First-principles data

monoclinic ordered AlP0.5As0.5 in Pm, neutral Al vacancy (site 2 of 6), 24-atom host supercell by HSE06 hybrid DFT (remark: doubtful: the cell, or its vacuum, may be too small for this result) => calculated maximum bandgap in the neighbourhood of the Fermi energy 0.968 eV, calculated ε(lowest unoccupied) − ε(highest occupied) 0.717 eV, net μ_spin per cell 1 μB, maximum atom-resolved spin moment 0.242 μB
fluorite-type titanium hydride, (111) surface, 5.1 Å thin film by r2SCAN meta-GGA (remark: doubtful: it includes the strain energy of another functional's geometry) => E_surf 1.35 J m-2
trigonal Au3Mg2 in P-3m1, Pb dopant on a Mg site, dopant: Pb, 8.33% by DFT (PBEsol) => lattice constant a 4.505 Å, c lattice constant 5.637 Å, average nearest-neighbor distance at the 11-coordinate dopant site 3.088 Å, relative change in mean atomic volume 1.160 %
rock-salt NaF in Fm-3m, (001) surface, 9.0 Å film by r²SCAN+D3(BJ) => EA 0.50 eV
orthorhombic PdNiSi2 in Pmc21 by DFT (PBEsol) (remark: doubtful: it includes the strain energy of another functional's geometry) => E_f -0.57 eV atom⁻¹
P-copper tungsten sulfide, sheet, thickness of 4 layers by HSE06 hybrid DFT => VBM depth below vacuum 6.41 eV
VW2N3 in R32, neutral W-on-V antisite, 24-atom cell, from the pure elements by DFT-LDA => formation energy E_f 2.84 eV
tetragonal LaCu2Si2 in I4/mmm, (100) surface, 4.1 Å thin film by DFT (PBEsol) => vacuum work function 3.80 eV
hexagonal WSSe in P-6m2, neutral antisite Se on the S sublattice, 24-atom supercell, elemental reference states by PBE+D3(BJ) => formation energy E_f 0.55 eV
η2-AlCu in C2/m, (100) surface, 6.0 Å thin film by DFT (PBE) => average nearest-neighbor distance ⟨d_NN⟩ 2.434 Å, film thickness (nucleus to nucleus) 4.705 Å, separation of the closest pair of atoms 2.396 Å
aluminum antimonide, (110) surface, 13.2 Å thin film by PET-MAD-S 1.6 (machine-learned potential) => E_surf 0.66 J m-2
tin carbide, sheet by PBE+D3(BJ) => average two-dimensional elastic modulus E_2D 99.75 N/m
TiHfCN in P4/mmm by DFT (PBE) => lowest zone-centre optic mode frequency (negative when imaginary) 214.0 1/cm
Cd5S2Se2Te in Imm2, (100) surface, 4.3 Å film by rev-vdW-DF2 => VBM depth below vacuum 5.84 eV
monoclinic ordered Hf0.5Zr0.5S2 in C2/m by GLLB-SC => calculated direct band gap 1.676 eV
zinc-blende ZnS in F-43m by HSE06+D3(BJ) => calculated electronic band gap 3.48 eV [measured: band gap = 3.54 eV (sphalerite, 298 K)]
2H epsilon-gallium selenide, sheet, 1-layer by SevenNet-0+D3(BJ) (machine-learned potential) => cleavage energy 0.31 J m-2
trigonal selenium in P3121, neutral vacancy, 27-atom host supercell by r²SCAN+D4 (remark: doubtful: the moment doesn't fit the electron count, so bands are partly filled on this k-mesh) => net μ_spin per cell 0.666 μB, maximum atom-resolved spin moment 0.118 μB
orthorhombic MgZn2O3 in Imm2, (010) surface, 19.6 Å thin film by DFT (PBE) => VBM depth below vacuum 6.12 eV
LiCrAsBr in P3m1, neutral As vacancy, 36-atom cell, from the pure elements by PET-OMat-S (machine-learned potential) => formation energy E_f 2.05 eV
trigonal Ga2AlPSb2 in P3m1, Ge dopant on a Sb site (next to 1 Al and 3 Ga), 1/8 substitution by DFT (PBEsol) => N(E) within ~0.4 eV of E_F 0.162 states/eV per atom
cubic PaSO in F-43m, (110) surface, 10.5 Å thin film by DFT (PBEsol) => calculated electronic band gap 0.00 eV
cubic germanium in Ia-3, (110) surface, film thickness: 9.8 Å, termination: H by r2SCAN meta-GGA => VBM depth below vacuum 4.40 eV
gallium nitride, (10-10) surface, 8.4 Å thin film by PBE+D3 => EA 3.97 eV [measured: electron affinity = 4.06 eV ((10-10) face, scanning tunnelling spectroscopy in vacuum)]
hexagonal Co3Si in P63/mmc, (0001) surface, 7.9 Å thin film by DFT (PBEsol) => average nearest-neighbor distance ⟨d_NN⟩ 2.414 Å, film thickness (nucleus to nucleus) 6.020 Å, separation of the closest pair of atoms 2.406 Å
rhombohedral Li2BiNbO6 in R-3, (11-20) surface, 5.3 Å thin film by HSE06@PBE => calculated direct band gap 2.603 eV
orthorhombic PtPdSi2 in Pmn21, Au dopant on a Pd site, 1/8 substitution by DFT (PBE) => substitutional energy 1.60 eV
monoclinic W3Ge2Si4 in C2/m, (100) surface, 17.8 Å thin film by DFT-LDA => average nearest-neighbor distance ⟨d_NN⟩ 2.537 Å, film thickness (nucleus to nucleus) 17.09 Å, separation of the closest pair of atoms 2.395 Å
tetragonal KCdSb in P4/nmm by r2SCAN meta-GGA => lattice constant a 4.821 Å, c lattice constant 8.302 Å [measured: a = 4.778, c = 8.277 Å (tetragonal, powder XRD)]
zinc-blende AlAs in F-43m, (110) surface, 8.1 Å film by DFT (PBE) => average nearest-neighbor distance ⟨d_NN⟩ 2.458 Å, film thickness (nucleus to nucleus) 6.572 Å, separation of the closest pair of atoms 2.448 Å
ZrAl3-type Pd3Tl in I4/mmm, neutral interstitial H, 32-atom host supercell by r2SCAN meta-GGA => N(E) within ~0.4 eV of E_F 0.326 states/eV per atom
rhombohedral CdMnS2 in R3m, (11-20) surface, 8.2 Å thin film by HSE06 hybrid DFT (remark: not the ground state) => EA 3.64 eV